Simulation summary

According to HSE06 hybrid DFT, rhombohedral perovskite BiAlO₃ has a theoretical bandgap energy of 3.97 eV.
According to DD-r²SCANH with spin-orbit coupling, KBiP2O7 (P21/c) has a theoretical bandgap energy of 6.73 eV.
At the HSE06 hybrid DFT level, Th2AsON (I-4m2) shows a theoretical bandgap energy of 1.31 eV.
At the HSE06 hybrid DFT level, triclinic LiSnBO₃ (P1̄) shows a theoretical bandgap energy of 3.17 eV.
At the r2SCAN meta-GGA level, CeNi2Sb2 (P4/nmm) shows a theoretical bandgap energy of 0.00 eV.
At the r²SCANh level, monoclinic Na₂LiScO₂(N₃)₂ (C2/m) shows a theoretical bandgap energy of 4.49 eV.
As measured, PbWO4 (I41/a) has an optical gap of 4.3 eV (exciton peak from polarized reflectivity). According to r²SCANh, scheelite-type lead tungstate has a theoretical bandgap energy of 4.39 eV.
At the DFT (PBE) level, monoclinic BiCd₄O(BO₃)₃ (Cm) shows a theoretical bandgap energy of 2.23 eV.